Computed values

According to GGA-PBE, ScCsSeTe [Fmmm] (lattice parameters set to CsAlSeTe values) has an effective mass of electrons of 0.90 m0. At the r2SCAN meta-GGA level, TiSi2O6 [C2] (+1% equibiaxial strain in (100)) (remark: doubtful) shows an effective mass of electrons of 5.99 m0. At the DFT-LDA level, SnZnO2 [P4mm] (remark: doubtful) shows an effective mass of electrons of 0.33 m0. According to MACE-MPA-0 (machine-learned potential), CuSbSe2 [R3m] (remark: without LO-TO splitting) has a highest Γ-point phonon frequency of 178 cm⁻¹. When CuSbSe2 (Pnma) is measured, the highest zone-centre phonon is 223.1 cm⁻¹ (film, far-infrared FTIR). At the PBE+D3(BJ) level, ordered W0.5Mo0.5S0.25Se1.75 [P3m1] shows a V/N of 19.5 Å3/atom. At the RPBE+D3 level, hexagonal Li3Sb [P63/mmc] shows a computed energy gap of 0.48 eV. Experimentally, it has a band gap of 1.0 eV (α, Na3As type, thermal gap, approximate). At the LAK level, ordered In0.5Ga0.5N [Pna21] shows a computed smallest direct gap of 1.324 eV. Experimentally, In0.5Ga0.5N (alloy, wurtzite, P63mc) has a band gap of 1.75 eV (film, 295 K, optical absorption). According to GGA-PBEsol, CuRh2Se4 [Fd-3m] has a V/N of 19.1 Å3/atom. According to GGA-PBE, paraelectric lithium niobate [R-3c] has a computed smallest direct gap of 2.678 eV. Experiment gives LiNbO3 (R3c) a smallest direct gap of 4.12 eV (optical absorption). According to r2SCAN meta-GGA, ordered InP0.5Sb0.5 [P-4m2] has an enthalpy of formation of -0.25 eV/atom. According to GGA-PBEsol, wurtzite MgO [P63mc] (at 3 GPa) has a lowest optical phonon frequency at Γ (imaginary shown as negative) of 293.0 cm⁻¹, an orientationally averaged electronic relative permittivity εr,∞ of 2.979, a long-wavelength index of refraction (isotropic average) of 1.726 and a linear birefringence (e-ray index minus o-ray index) of 0.002. When MgO (Fm-3m) at ambient pressure is measured, the refractive index is 1.73 (at 589 nm). When MgO (NaCl type, Fm-3m) at ambient pressure is measured, the electronic permittivity is 3. At the GGA-PBEsol level, ordered W0.75Mo0.25O3 [Cm] (pressurized to 7.5 GPa) shows a V/N of 13.4 Å3/atom. At the PET-OMAD-S (machine-learned potential) level, TaZrSi2 [P21/m] (-2.4% [001] uniaxial strain) shows a V/N of 15.9 Å3/atom. At the r²SCAN0 level, AlSc2LaN4 [P2/m] (lattice parameters set to YSc2AlN4 values) shows a computed smallest direct gap of 1.992 eV. At the GGA-PBEsol level, MnSnO3 [R3c] (-1% biaxial strain in the (0001) plane) shows an energy relative to the unstrained structure of 2.248 meV/atom and an avg. in-plane stress (+ = tension) of -3.033 GPa. According to GGA-PBE, Rb2PbZnBr6 [P4/mmm] (at 1.5 GPa) has an a-axis length of 5.675 Å, a unit-cell edge length c of 10.78 Å, a theoretical density of 4.412 g/cm³, an average nearest-neighbor distance of 2.887 Å and an average distance from the Rb site to its 12 nearest neighbors of 3.952 Å. According to GGA-PBEsol, Al2Ga2GeO8 [Cm] (-1% [001] uniaxial strain) has a maximum distance from O to its first-shell neighbors of 2.049 Å and a mean lateral strain ε_lat of 0.361 %. At the GGA-PBE level, cadmium selenide [P63/mmc] shows a computed energy gap of 0.24 eV. In experiments on CdSe (α, P63mc), the band gap is 1.74 eV (298 K). According to HSE06@PBE, Al2Zn2O5 [P63/mmc] has a computed smallest direct gap of 4.045 eV. At the MACE-MPA-0 (machine-learned potential) level, SnZrPb2O6 [Amm2] (-2% equibiaxial strain in (100)) shows an energy relative to the unstrained structure of 9.079 meV/atom and an avg. in-plane stress (+ = tension) of -5.205 GPa. According to GGA-PBEsol, high quartz (silica) (-1% [0001] uniaxial strain) has a computed energy gap of 5.57 eV. As measured, SiO2 (P3221) has an optical gap of 8.5 eV (the onset of absorption, not the exciton's peak, at 80 K, by optical absorption, on a single crystal). According to rSCAN, ordered Ta0.5Nb0.5Co3 [P-6m2] has a mean density of states in a window of roughly ±0.2 eV centred on EF of 0.862 states/eV per atom. According to GGA-PBE, CSiO4 [F-43m] has a Voigt–Reuss–Hill shear modulus of 70.03 GPa, an E_VRH of 185.7 GPa, a C11 of 234.0 GPa, a C12 of 150.1 GPa and a C44 of 98.72 GPa. At the r2SCAN meta-GGA level, L1₀-ordered AuAg (+2% [100] uniaxial strain) shows a V/N of 17.5 Å3/atom.